compound	symmetry	system	measured	method	remark	result
GeSiC<sub>2</sub>	P-6m2, hexagonal	-0.75% equibiaxial strain in (0001)	-	PBE+D3(BJ)	without LO-TO splitting	highest optical phonon frequency at Γ 949 cm-1
Sr<sub>2</sub>HfTiO<sub>6</sub>	Amm2, orthorhombic	-3% equibiaxial strain in (100)	-	DFT-PBE	-	a 8.139 Å; length of lattice vector b 5.603 Å; cell parameter along the c axis 5.669 Å; ρ 6.392 g/cm3; average nearest-neighbor distance 2.088 Å; minimum distance from Sr to its nearest neighbors 2.698 Å
LaSbN<sub>2</sub>Br<sub>2</sub>	Pmm2, orthorhombic	-	-	DFT-PBEsol	doubtful	electronic DOS in a window of about ±0.2 eV centered on the Fermi energy 0.257 states/eV per atom
RbBiTe<sub>2</sub>	P6<sub>3</sub>/mmc, hexagonal	-	-	DFT (r2SCAN)	-	CBM effective mass 0.17 mₑ
FePt<sub>3</sub>	P4/mmm, tetragonal	at p = 6 GPa	FePt3 (Cu3Au type, Pm-3m) at ambient pressure: ordered moment = 3.3 μB (for Fe, 0 K, saturation moment)	PW91	-	electronic DOS in a window of about ±0.4 eV centered on the Fermi energy 0.980 states/eV per atom; max. atomic spin moment m<sub>s</sub> 3.121 Bohr magnetons
Na3As-type trilithium phosphide	-	-	-	GW (G0W0 from PBE)	-	calculated minimum direct energy gap 2.972 eV
ReMoO6	Cmmm	-0.75% biaxial strain in the (100) plane	-	DFT-PBE	doubtful	electronic DOS in a window of about ±0.4 eV centered on the Fermi energy 0.221 states/eV per atom; E<sub>strained</sub> − E<sub>unstrained</sub> 2.420 meV per atom
hafnium dioxide (HfO<sub>2</sub>)	Pca2<sub>1</sub>, orthorhombic	-	HfO2 (PbCl2 type, Pnma): bulk modulus = 340 GPa	DFT (r2SCAN)	-	bulk modulus 223 GPa
barium manganese trioxide (BaMnO<sub>3</sub>)	R3m, rhombohedral	+1.5% equibiaxial strain in (0001)	unstrained BaMnO3 (P63/mmc): volume = 13.03 Å³/atom (diffraction)	DFT-PBEsol	-	cell volume per atom 12.8 A^3/atom
wurtzite gallium monoarsenide	P6<sub>3</sub>mc, hexagonal	fixed AlAs cell	unstrained GaAs (F-43m): Poisson's ratio = 0.24, longitudinal speed of sound = 5.24 km/s, transverse speed of sound = 3.35 km/s (single crystal, 300 K, piezoelectrically active shear mode), Debye temperature = 344 K (0 K)	DFT-PBEsol	-	elastic modulus C<sub>33</sub> 146.7 GPa; elastic modulus C<sub>44</sub> 34.21 GPa; Poisson's ratio (Voigt–Reuss–Hill average) 0.236; longitudinal sound velocity v<sub>l</sub> (polycrystalline) 4.810 km s⁻¹; speed of sound (shear waves, polycrystal) 2.829 km s⁻¹; Θ<sub>D</sub> (elastic) 328.7 K
TiCu	R-3m, rhombohedral	-	-	SevenNet-l3i5 (machine-learned potential)	-	ΔE relative to P-6m2 1.97 meV per atom
Zn<sub>2</sub>NCl	P3m1, trigonal	-	-	SevenNet-0+D3(BJ) (machine-learned potential)	-	cell volume per atom 17.1 A^3/atom
Si<sub>2</sub>GeP<sub>4</sub>	P2<sub>1</sub>/m, monoclinic	uniaxial strain ε = +3% along [001]	-	DFT-PBE	-	cell volume per atom 22.8 A^3/atom
Al<sub>3</sub>PAs<sub>2</sub>	P3m1, trigonal	-	-	PET-MAD-S 1.6 (machine-learned potential)	-	cell volume per atom 22.1 A^3/atom
Li<sub>2</sub>Mn<sub>2</sub>Ge<sub>2</sub>O<sub>7</sub>	Ama2, orthorhombic	-	-	PBE+U	-	max. atomic spin moment m<sub>s</sub> 4.570 Bohr magnetons
K<sub>6</sub>MnO<sub>4</sub>	P6<sub>3</sub>mc, hexagonal	↑↓↑↓ spin stacking of (0001) planes	-	DFT-PBEsol	-	cell volume per atom 18.3 A^3/atom
Pb<sub>2</sub>SiSe<sub>4</sub>	P2<sub>1</sub>/c, monoclinic	-1.5% equibiaxial strain in (001)	-	DFT (r2SCAN)	-	orientationally averaged effective hole mass (harmonic average) 0.418 mₑ
TaNb<sub>2</sub>Mn<sub>3</sub>B<sub>3</sub>	Pmma, orthorhombic	-	-	DFT-PBE	-	max. atomic spin moment m<sub>s</sub> 0.050 Bohr magnetons
Ga3N3H2	-	sheet	-	DFT-PBE	-	orientationally averaged effective hole mass (harmonic average) 1.404 mₑ
cubic lead titanium oxide	Pm-3m, cubic	-	-	revPBE	-	calculated minimum direct energy gap 1.674 eV
tripotassium orthovanadate (K<sub>3</sub>VO<sub>4</sub>)	I-42m, tetragonal	at p = 4 GPa	K3VO4 (I-42m) at ambient pressure: volume = 17.82 Å³/atom (diffraction)	PET-OMat-S (machine-learned potential)	-	cell volume per atom 19.1 A^3/atom
ZrTa<sub>3</sub>Nb<sub>4</sub>N<sub>8</sub>	P3m1, trigonal	-	-	DFT (LDA)	-	electronic DOS in a window of about ±0.4 eV centered on the Fermi energy 0.236 states/eV per atom
BST 50/50 (BaSrTi<sub>2</sub>O<sub>6</sub>)	Imm2, orthorhombic	-	Ba0.5Sr0.5TiO3 (alloy, Pm-3m): optical gap = 3.2 eV (film, spin-coated at 8000 rpm on Si(100), annealed 850 C, reflectance Tauc plot)	GW (G0W0 from PBE)	-	calculated E<sub>g</sub> 3.55 eV
strontium thioindate (SrIn<sub>2</sub>S<sub>4</sub>)	Cccm, orthorhombic	[010], [100] shear strain component = +1.5%	-	DFT-PBE	-	average nearest-neighbor distance 2.568 Å; minimum distance from S to its nearest neighbors 2.456 Å; longest S–neighbour distance in the first coordination sphere 2.577 Å
γ-Cu3Sn	Fm-3m	-	Cu3Sn (Cmcm): volume = 14.29 Å³/atom (293 K, diffraction)	PET-MAD-S 1.6 (machine-learned potential)	-	cell volume per atom 14.1 A^3/atom
HfTiW<sub>2</sub>N<sub>4</sub>O<sub>4</sub>	Cm, monoclinic	fixed HfZrW<sub>2</sub>N<sub>4</sub>O<sub>4</sub> cell	-	DFT-PBEsol	-	calculated E<sub>g</sub> 1.07 eV
InHF<sub>2</sub>	P4/mmm, tetragonal	+1.5% equibiaxial strain in (001)	-	PET-OMAD-S (machine-learned potential)	-	cell volume per atom 16.8 A^3/atom
Ba<sub>5</sub>Nb<sub>4</sub>MnO<sub>15</sub>	R-3m, rhombohedral	-	-	PBE+U	-	a 5.882 Å; cell parameter along the c axis 36.06 Å
ReFeAs	P-62m, hexagonal	fixed MnFeAs cell	-	DFT-PBE	-	average nearest-neighbor distance 2.398 Å; mean bond length between the Re site and its 11 nearest neighbours 2.665 Å
CSiO<sub>4</sub>	F-43m, cubic	-	-	MACE-MPA-0+D3(BJ) (machine-learned potential)	-	cell volume per atom 13.4 A^3/atom
HfSSe	P3m1, trigonal	-	-	PBE+D3(BJ)	-	a 3.660 Å; cell parameter along the c axis 5.912 Å; ρ 7.009 g/cm3; average nearest-neighbor distance 2.583 Å; minimum distance from Hf to its nearest neighbors 2.540 Å; longest Hf–neighbour distance in the first coordination sphere 2.671 Å
HgZnTe<sub>2</sub>	P3m1, trigonal	under uniaxial strain of +1.5% in the [0001] direction, other dimensions fixed	-	DFT-PBEsol	without LO-TO splitting	highest optical phonon frequency at Γ 165 cm-1